DFT results

formula  space group  case  method  remark  result  experiment
ScHf3Al12  P4mm  -  SevenNet-l3i5 (machine-learned potential)  -  elastic stiffness constant C$_{44}$ 28.70 GPa  -
AgIn  C2/m  +3% biaxial strain in the (001) plane, other dimensions held  PBEsol  without LO-TO splitting  highest-frequency Γ mode without LO–TO splitting 144 1/cm  -
ordered InSb$_{0.8}$As$_{0.2}$  R3m, No. 160  -  PET-MAD-S 1.6 (machine-learned potential)  -  average volume per atom 33.6 Å^3/atom  -
BSbGaAl$_{2}$As$_{5}$  R3m, No. 160  -  PET-OMat-S (machine-learned potential)  -  ΔE$_{f}$ -0.03 eV/atom  -
Ni8GeSi7  Pm  -  GFN1-xTB (tight binding)  doubtful: it relaxed to a cell whose proportions differ from the given one's by over 8%  average volume per atom 13.8 Å^3/atom  -
ordered Ga$_{0.6}$Al$_{0.4}$P$_{0.8}$As$_{0.2}$  Cm, No. 8  uniaxial strain ∥ [001]: +2%  PBEsol  -  lattice parameter a 12.91 Å; lattice parameter b 3.873 Å; c-axis length 9.704 Å; ρ$_{calc}$ 3.656 g/cc; average nearest-neighbor distance 2.373 Å; minimum first-shell distance around P 2.357 Å  -
marcasite RuP$_{2}$  -  -  r2SCAN  -  computed E$_{gap}$ 0.63 eV  band gap = 1.0 eV (powder, 300 K, handbook value)
beta-HgS  F$\bar{4}$3m, No. 216  -  PBEsol  without LO-TO splitting  highest-frequency Γ mode without LO–TO splitting 176 1/cm  HgS (F-43m): highest zone-centre phonon = 177 cm⁻¹ (film, optical spectra)
MoReTe$_{4}$  P$\bar{6}$m2, No. 187  -  vdW-DF-cx  -  N(E) within ~0.2 eV of E$_{F}$ 0.647 states/eV per atom  -
B2 MgTl  Pm-3m  +1.5% biaxial strain in the (001) plane  AM05+SOC  -  N(E) within ~0.2 eV of E$_{F}$ 0.381 states/eV per atom; mean Fermi velocity ⟨v$_{F}$⟩ 12.02 10⁵ m/s  -
HfNbSeSTe2  -  sheet, +2.4% uniaxial strain in its plane, at right angles to a shortest lattice vector  PBEsol  doubtful  N(E) within ~0.2 eV of E$_{F}$ 0.629 states/eV per atom  -
ZrSi$_{5}$C$_{6}$  P3m1, No. 156  -  HSE06@PBE  -  computed E$_{gap}$ 1.46 eV  -
Ba$_{2}$AlTaO$_{6}$  P4/mmm, No. 123  +1% (100) biaxial strain  PBEsol  -  average volume per atom 13.0 Å^3/atom  -
ordered Mg$_{0.5}$Cd$_{0.5}$Se$_{0.5}$Te$_{0.5}$  P3m1, No. 156  -  GLLB-SC  -  computed E$_{gap}$ 1.81 eV  -
sinoite (Si$_{2}$N$_{2}$O)  -  -1% (001) biaxial strain  GW (G₀W₀@PBE)  -  computed E$_{gap}$ 7.27 eV  -
zinc-blende CdS  -  -  PBEsol+D3(BJ)  -  average volume per atom 24.2 Å^3/atom  volume = 24.81 Å³/atom (diffraction)